Hf3PbC2 (P63/mmc): calculated and measured properties

### Lattice constant a
| source | value | notes |
|---|---|---|
| r²SCAN | 3.341 Å | calculated |
| expt. | 3.336 Å | polycrystal, Rietveld refinement |

### Lattice constant c
| source | value | notes |
|---|---|---|
| r²SCAN | 19.88 Å | calculated |
| expt. | 19.766 Å | polycrystal, Rietveld refinement |